* CsAuThSe3 in No. 63: r2SCAN r²SCAN energy gap without spin-orbit interaction 2.11 eV
* BaSr2Sc2O6 in No. 139: r2SCAN r²SCAN energy gap without spin-orbit interaction 2.35 eV
* CaAsO2Br in No. 11: r2SCAN r²SCAN energy gap without spin-orbit interaction 3.77 eV
* strontium monoselenide in No. 194: r2SCAN r²SCAN energy gap without spin-orbit interaction 2.85 eV [experimental value: SrSe (NaCl type, Fm-3m): band gap = 3.81 eV (single crystal, 2 K, indirect, X conduction band to Gamma valence band)]
* C12H12N2S2 in No. 4: r2SCAN r²SCAN energy gap without spin-orbit interaction 2.97 eV
* BaReN3 in No. 15: r2SCAN r²SCAN energy gap without spin-orbit interaction 2.09 eV
* Rb2Be3Se4 in Ibam: r2SCAN r²SCAN energy gap without spin-orbit interaction 3.47 eV
* Cs2BeBr4 in No. 62: r2SCAN r²SCAN energy gap without spin-orbit interaction 5.45 eV
* LaY2ScS6 in No. 146: r2SCAN r²SCAN energy gap without spin-orbit interaction 2.65 eV
* RbCO in No. 139: r2SCAN r²SCAN energy gap without spin-orbit interaction 2.76 eV
* LiSnBr3 in No. 36: r2SCAN r²SCAN energy gap without spin-orbit interaction 3.11 eV
* C2HO2Cl3 in No. 14: r2SCAN r²SCAN energy gap without spin-orbit interaction 4.90 eV
* Ra(OH)2·H2O in No. 11: r2SCAN r²SCAN energy gap without spin-orbit interaction 4.56 eV
* NaSr2YSe4 in No. 10: r2SCAN r²SCAN energy gap without spin-orbit interaction 1.71 eV
* KTl2CeOF5 in No. 107: r2SCAN r²SCAN energy gap without spin-orbit interaction 2.66 eV
* NaLi3Zr2S6 in C2/m: r2SCAN r²SCAN energy gap without spin-orbit interaction 1.55 eV
* C12H10Br4Hg2N4 in No. 2: r2SCAN r²SCAN energy gap without spin-orbit interaction 1.93 eV
* β-cuprous mercuric iodide in No. 121: r2SCAN r²SCAN energy gap without spin-orbit interaction 0.90 eV [experimental value: Cu2HgI4 (I-42m): band gap = 1.96 eV (film, optical measurement)]
* ZnGaF5 in Immm: r2SCAN r²SCAN energy gap without spin-orbit interaction 4.86 eV
* C16H17NO5 in No. 2: r2SCAN r²SCAN energy gap without spin-orbit interaction 2.73 eV
* RaTc2O8 in No. 12: r2SCAN r²SCAN energy gap without spin-orbit interaction 3.62 eV
* C22H20N6O10Zn in No. 2: r2SCAN r²SCAN energy gap without spin-orbit interaction 2.25 eV
* C12H17Cl3N2Pd in No. 2: r2SCAN r²SCAN energy gap without spin-orbit interaction 2.82 eV
* InGaSe3 in No. 169: r2SCAN r²SCAN energy gap without spin-orbit interaction 1.90 eV
* PdTeBr2 in No. 2: r2SCAN r²SCAN energy gap without spin-orbit interaction 0.84 eV
* Cs2KTlO3 in No. 12: r2SCAN r²SCAN energy gap without spin-orbit interaction 2.09 eV
* CdGaAlTe4 in No. 82: r2SCAN r²SCAN energy gap without spin-orbit interaction 1.59 eV
* MgVAsO6 in No. 163: r2SCAN r²SCAN energy gap without spin-orbit interaction 1.74 eV
* ordered Cd0.75Zn0.25Te in No. 121: r2SCAN r²SCAN energy gap without spin-orbit interaction 1.33 eV
* RbAu3Se2 in No. 164: r2SCAN r²SCAN energy gap without spin-orbit interaction 1.57 eV
* C6H18B3Cl6N3Si3 in R3c: r2SCAN r²SCAN energy gap without spin-orbit interaction 5.89 eV
* ordered YInSe0.5S1.5 in No. 156: r2SCAN r²SCAN energy gap without spin-orbit interaction 1.09 eV